Simulation summary

At the HSE06 level, the barium bismuth oxide Ba4Bi2O (I4mm) shows a theoretical E_g (direct) of 1.10 eV, a theoretical band gap with SOC of 0.52 eV, a crystal density of 6.19 g/cm^3 and an energy relative to competing phases of -66 meV/atom.
According to r2SCAN, the (1 0 0) face of Mn3Co4Ga intermetallic (Im-3m) has a surface energy of 2.05 J/m2.
At the r2SCAN level, a neutral missing O atom (v(O)) in cubic SrHfO3 (Pm-3m) shows a change in net magnetic moment per vacancy of 0.00 Bohr magnetons.
According to r2SCAN, Y3GaO6 (Cmc21) has a B_0 of 150 GPa.
According to r2SCAN, the (1 1 1) face of GdCoGa2 intermetallic (Cmmm) has a surface energy of 1.44 J/m2.
According to r2SCAN, the potassium strontium bismuth oxide KSrBi2O6 (I-42m) has a formation enthalpy of -1.64 eV/atom.
According to r2SCAN, CaZn2N2 (P-3m1) has a magnetization M of 0.00 Bohr magnetons per atom.
At the r2SCAN level, a neutral missing N atom (v(N)) in lanthanum gold nitride La3AuN (Pnma) shows a change in net magnetic moment per vacancy of 0.00 Bohr magnetons.
As measured, BaAl(BO3)F2 (P63/m) has a volume of 12.12 Å³/atom (diffraction). According to r2SCAN, BaAl(BO3)F2 (P-62c) has an average volume per atom of 12.1 Å³ per atom.
According to r2SCAN, BaCu2In5 (Immm) has an average volume per atom of 23.7 Å³ per atom.
According to band alignment in G0W0 (on r2SCAN's bands), the (010) surface of Nb2SbO6F (Imma) (remark: a learned potential puts a cut that couldn't be used 0.26 J/m² lower; the crystal distorts in a learned potential) has a quasiparticle ionisation energy (IE) from G_0W_0 of 8.36 eV, an electron affinity from one-shot GW of 5.16 eV, a CBM energy above the H⁺/H₂ redox level at pH 7 (G₀W₀) of -1.13 eV, a hole driving force for water oxidation (G0W0, pH 7) of 3.11 eV and a limiting driving force for water splitting at pH 7 on the most stable surface (G0W0) of -1.13 eV.
As measured, MnCl2 (scacchite, R-3m) has a formation enthalpy of -481.3 kJ/mol (298.15 K). At the r2SCAN level, MnCl2 (P-3m1) shows a formation enthalpy of -1.62 eV/atom.
At the r2SCAN level, spinel MgSc2Se4 (Fd-3m) shows an electronic contribution to the dielectric constant from r2SCAN of 6.64.
According to r2SCAN, the (1 0 0) face of Zr2IrZn intermetallic (P2_1/m) has a work function of 4.24 eV.
At the r2SCAN level, Sc8NiCu2 intermetallic (C2/m) shows a B_0 of 74 GPa.
According to r2SCANh, the yttrium bismuth scandium oxide YBi12Sc11O48 (C2) has a theoretical band gap E_g of 2.50 eV.